DFT results

r2SCAN run on Ca4 O19 Ru6 (space group I23) finished: largest atom-resolved magnetic moment = 1.34 μB, saturation magnetization = 0.00 T, energy gain of the FM state over the most stable alternative spin configuration = -164 meV per magnetic atom
r2SCAN run on Mn2 Pd3 (space group I4/mmm) finished: largest atom-resolved magnetic moment = 4.08 μB, saturation magnetization = 0.00 T, unsigned degree of spin polarisation at EF = 0.00 %, energy gain of the FM state over the most stable alternative spin configuration = -151 meV per magnetic atom [lab value: Mn2 Pd3 (phase not stated): ordered moment 4.1 μB (for Mn, neutron diffraction)]
r2SCAN+U run on Fe4 O12 P3 (space group Cc) finished: largest atom-resolved magnetic moment = 3.98 μB, saturation magnetization = 0.00 T, energy gain of the FM state over the most stable alternative spin configuration = -17 meV per magnetic atom
r2SCAN run on CsCl-type LaCd (space group Pm-3m) finished: largest atom-resolved magnetic moment = 0.21 μB, saturation magnetization = 0.09 T, unsigned degree of spin polarisation at EF = 32 %, energy gain of the FM state over the most stable alternative spin configuration = 7 meV per magnetic atom
r2SCAN run on Na2Mn3O7 (space group P-1) finished: largest atom-resolved magnetic moment = 2.41 μB, saturation magnetization = 0.00 T, energy gain of the FM state over the most stable alternative spin configuration = -13 meV per magnetic atom
r2SCAN run on Mo1 Sc1 Si1 (space group P-62m) (remark: the magnetic order is undecided) finished: largest atom-resolved magnetic moment = 0.56 μB, saturation magnetization = 0.17 T, unsigned degree of spin polarisation at EF = 28 %, energy gain of the FM state over the most stable alternative spin configuration = 3 meV per magnetic atom
r2SCAN+U run on ZnMnTeO6 (space group P-31c) finished: largest atom-resolved magnetic moment = 2.59 μB, saturation magnetization = 0.00 T, energy gain of the FM state over the most stable alternative spin configuration = -2 meV per magnetic atom
r2SCAN run on Al6 Cr1 (space group Cmcm) finished: largest atom-resolved magnetic moment = 1.67 μB, saturation magnetization = 0.00 T, unsigned degree of spin polarisation at EF = 0.00 %, energy gain of the FM state over the most stable alternative spin configuration = -9 meV per magnetic atom
r2SCAN run on Gd3Sc2Ga3O12 (space group Ia-3d) (remark: the magnetic order is undecided) finished: largest atom-resolved magnetic moment = 6.89 μB, saturation magnetization = 0.00 T, energy gain of the FM state over the most stable alternative spin configuration = 0.0 meV per magnetic atom [lab value: ordered moment 6.92 μB (powder, for Gd, field-saturated magnetisation per Gd at 2 K)]
r2SCAN run on Co3 Fe1 Ge1 (space group R3m) finished: largest atom-resolved magnetic moment = 2.92 μB, saturation magnetization = 1.56 T, unsigned degree of spin polarisation at EF = 40 %, energy gain of the FM state over the most stable alternative spin configuration = 115 meV per magnetic atom
r2SCAN run on B1 Se3 Y4 (space group R-3m) (remark: the magnetic order is undecided) finished: largest atom-resolved magnetic moment = 0.29 μB, saturation magnetization = 0.00 T, unsigned degree of spin polarisation at EF = 0.00 %, energy gain of the FM state over the most stable alternative spin configuration = -2 meV per magnetic atom
PBEsol run on B4 Mn2 W1 (space group Immm) finished: largest atom-resolved magnetic moment = 1.58 μB, saturation magnetization = 0.67 T, unsigned degree of spin polarisation at EF = 38 %, energy gain of the FM state over the most stable alternative spin configuration = 27 meV per magnetic atom